DFT results

When ordered GaSb0.25As0.75 (P-43m, no. 215) is calculated with HSE06, the calculated direct gap E_g^dir is 0.83 eV. In experiments on GaSb0.25As0.75 (alloy, F-43m), the band gap is 1.08 eV (film, 300 K, photoemission).

We ran HSE06 on Hg2CdTe2S (Cmc2_1, no. 36) and found that its calculated direct gap E_g^dir is 0.66 eV and its calculated fundamental gap including spin–orbit effects is 0.46 eV.

We ran HSE06 on CuHg2GaSe4 (I-4, no. 82) and found that its calculated direct gap E_g^dir is 0.44 eV and its calculated fundamental gap including spin–orbit effects is 0.35 eV.

When BiTaO4 (Pnna, no. 52) is calculated with HSE06+D3, the calculated direct gap E_g^dir is 4.59 eV, the calculated fundamental gap including spin–orbit effects is 4.28 eV, the ρ is 9.33 g/cm3 and the E_compound − E_competing phases is -33 meV atom⁻¹. In the lab, BiTaO4 (P-1) shows a band gap of 2.77 eV (powder, UV-visible diffuse reflectance). In the lab, BiTaO4 (phase not stated) shows a density of 9.149 g/cm³ (from XRD lattice parameters). In the lab, BiTaO4 (P-1) shows a band gap of 3.06 eV (powder, UV-vis diffuse reflectance).

When InAl2P3 (Cc, no. 9) is calculated with HSE06, the calculated direct gap E_g^dir is 2.51 eV and the calculated fundamental gap including spin–orbit effects is 2.29 eV.

We ran HSE06 on Ba2Hf7O16 (R-3) and found that its calculated direct gap E_g^dir is 5.95 eV.

When Mg2TeO5 (C2/c, no. 15) is calculated with HSE06, the calculated direct gap E_g^dir is 4.69 eV, the calculated fundamental gap including spin–orbit effects is 4.54 eV, the ρ is 4.81 g/cm3 and the E_compound − E_competing phases is 10 meV atom⁻¹.

We ran HSE06 on Mg4VO5 (I4/m, no. 87) and found that its calculated direct gap E_g^dir is 3.25 eV.

We ran HSE06+D3 on HgCdTe2 (R3m) and found that its calculated direct gap E_g^dir is 0.69 eV, its calculated fundamental gap including spin–orbit effects is 0.39 eV, its ρ is 7.05 g/cm3 and its E_compound − E_competing phases is 4 meV atom⁻¹.

When Cs2SnSe3 (C2/m, no. 12) is calculated with HSE06+D3, the calculated direct gap E_g^dir is 2.88 eV, the calculated fundamental gap including spin–orbit effects is 2.81 eV, the ρ is 4.54 g/cm3 and the E_compound − E_competing phases is -25 meV atom⁻¹.

We ran HSE06 on CuCd2GaS4 (Cm, no. 8) and found that its calculated direct gap E_g^dir is 1.14 eV and its calculated fundamental gap including spin–orbit effects is 1.13 eV.

When Cs2Zr(BO3)2 (R-3m, no. 166) is calculated with HSE06, the calculated direct gap E_g^dir is 5.22 eV.

When Rb2NaSbCl6 (Fm-3m) is calculated with HSE06, the calculated direct gap E_g^dir is 4.09 eV and the calculated fundamental gap including spin–orbit effects is 3.80 eV.

We ran HSE06 on tetragonal Cd3P2 and found that its calculated direct gap E_g^dir is 0.67 eV. Measurements on it find a band gap of 0.5 eV (tetragonal, approximate value).

When BaNd2CoO5 (Immm, no. 71) is calculated with HSE06 (remark: 4f levels left out), the calculated direct gap E_g^dir is 3.03 eV.

We ran r2SCAN on Sr2NiIrO6 (I4/m, no. 87) and found that its calculated direct gap E_g^dir is 0.69 eV.

When Sr2(O2)F2 (C2/m) is calculated with HSE06, the calculated direct gap E_g^dir is 5.46 eV, the ρ is 4.35 g/cm3 and the E_compound − E_competing phases is 19 meV atom⁻¹.

We ran HSE06+D3 on Ta2NbTeI7 (Cm, no. 8) and found that its calculated direct gap E_g^dir is 1.15 eV, its calculated fundamental gap including spin–orbit effects is 1.04 eV, its ρ is 7.45 g/cm3 and its E_compound − E_competing phases is -2 meV atom⁻¹.

When SrAl2O4 (Fd-3m) is calculated with HSE06, the calculated direct gap E_g^dir is 5.48 eV, the ρ is 4.23 g/cm3 and the E_compound − E_competing phases is 323 meV atom⁻¹. Experiment gives SrAl2O4 (P21) a band gap of 6.5 eV.

We ran HSE06+D3 on rutile SnO2 and found that its calculated direct gap E_g^dir is 3.13 eV, its calculated fundamental gap including spin–orbit effects is 3.13 eV, its ρ is 7.06 g/cm3 and its E_compound − E_competing phases is -527 meV atom⁻¹. In experiments on SnO2 (P42/mnm), the band gap is 3.6 eV (tetragonal), the band gap is 3.6 eV (n-type) and the density is 7 g/cm³ (288 to 298 K).

We ran HSE06 on rhombohedral Bi2Te3 and found that its calculated direct gap E_g^dir is 0.86 eV and its calculated fundamental gap including spin–orbit effects is 0.08 eV. In the lab, Bi2Te3 (R-3m) shows a smallest direct gap of 0.18 eV and a band gap of 0.17 eV (rhombohedral tetradymite).

When K3BP2 (C2/c, no. 15) is calculated with HSE06+D3, the calculated direct gap E_g^dir is 2.63 eV, the ρ is 1.95 g/cm3 and the E_compound − E_competing phases is -44 meV atom⁻¹. When K3BP2 (monoclinic) is measured, the density is 1.802 g/cm³ (single crystal, X-ray density).

We ran r2SCAN+U on LiNi3AlO5 (C2/m, no. 12) and found that its calculated direct gap E_g^dir is 3.58 eV.

We ran r2SCAN0 on CaC2-type BaO2 and found that its calculated direct gap E_g^dir is 4.74 eV, its ρ is 5.73 g/cm3 and its E_compound − E_competing phases is -230 meV atom⁻¹. As measured, it has a density of 5.43 g/cm³ (tetragonal).